Computed values

At the HSE06 level, Ba5Cr5O14 (P-3m1) (remark: not the ground state; doubtful: it includes the strain energy of another functional's geometry) shows an enthalpy of formation of -2.5 eV atom⁻¹. At the vdW-DF3-opt1 level, BaCaSb (P4/nmm) shows an enthalpy of formation of -0.9 eV atom⁻¹. According to MS1, magnesium pyrovanadate (Mg2V2O7) (C2/m) (remark: doubtful: it includes the strain energy of another functional's geometry) has an enthalpy of formation of -2.6 eV atom⁻¹. As measured, Mg2V2O7 (phase not stated) has a formation enthalpy of -2842.2 kJ/mol (298 K). At the LAK level, ordered In0.5Al0.5Se0.875S0.125 (Pm) (remark: doubtful: it includes the strain energy of another functional's geometry) shows an enthalpy of formation of -0.8 eV atom⁻¹. According to r²SCAN, InGa4P4Sb (Cm) has an enthalpy of formation of -0.4 eV atom⁻¹. At the optPBE-vdW level, YNi2Zn4 (P42/mnm) (remark: doubtful: it includes the strain energy of another functional's geometry) shows an enthalpy of formation of -0.3 eV atom⁻¹. According to optB88-vdW, ordered HfTe1.5Se2.5 (Pm) has an enthalpy of formation of -0.7 eV atom⁻¹. At the PET-OMAD-S (machine-learned potential) level, MoW8Ir3Pt3Al9 (P1) shows an enthalpy of formation of -0.2 eV atom⁻¹. According to HSE06, Ta6Mo2W3Co (Immm) has an enthalpy of formation of -0.1 eV atom⁻¹. According to GGA-PBEsol, Mn2Fe5Co (P3m1) has an enthalpy of formation of 0.0 eV atom⁻¹. According to GGA-PBEsol, MnCo3Ga2 (Cmmm) has an enthalpy of formation of -0.2 eV atom⁻¹. According to GGA-PBEsol, cesium trifluorostannate (CsSnF3) (Pnma) has an enthalpy of formation of -2.5 eV atom⁻¹. At the BEEF-vdW level, Y6PSe3S2 (C2/m) (remark: doubtful: it includes the strain energy of another functional's geometry) shows an enthalpy of formation of -1.9 eV atom⁻¹. At the r2SCAN+SOC level, Sr6Pt2Au (P-31m) (remark: doubtful: it includes the strain energy of another functional's geometry) shows an enthalpy of formation of -0.6 eV atom⁻¹. According to r2SCAN+D3(BJ), ordered Cd0.2Zn0.8S0.6Te0.4 (Imm2) (remark: doubtful: it includes the strain energy of another functional's geometry) has an enthalpy of formation of -0.7 eV atom⁻¹. According to r²SCAN, Ba2IrRh3Ga10 (Cm) has an enthalpy of formation of -0.6 eV atom⁻¹. At the PET-MAD-S 1.6 (machine-learned potential) level, Pt3AgGa2 (P4/mmm) shows an enthalpy of formation of -0.5 eV atom⁻¹. At the r2SCAN+SOC level, SrCaIrPtSn4 (Amm2) (remark: doubtful: it includes the strain energy of another functional's geometry) shows an enthalpy of formation of -0.7 eV atom⁻¹. According to r²SCAN, Mg2ZnN2 (C2/m) has an enthalpy of formation of -0.6 eV atom⁻¹. According to rMS-RPBEl, Pt2Al3 (P-3m1) (remark: doubtful: it includes the strain energy of another functional's geometry) has an enthalpy of formation of -1.1 eV atom⁻¹. Experimentally, Pt2Al3 (P-3m1) has a formation enthalpy of -475 kJ/mol (quoted from the de Boer and Pretorius compilations). According to PET-OMat-S (machine-learned potential), Hf5Fe4Zn (P4/mmm) has an enthalpy of formation of -0.3 eV atom⁻¹. At the rev-vdW-DF2 level, InAlGaSe3 (Cm) shows an enthalpy of formation of -0.6 eV atom⁻¹. According to MACE-MPA-0 (machine-learned potential), NbNi4Al5 (P4/mmm) has an enthalpy of formation of -0.6 eV atom⁻¹. According to SevenNet-0 (machine-learned potential), LaY3HfZr3O14 (R-3m) has an enthalpy of formation of -3.5 eV atom⁻¹.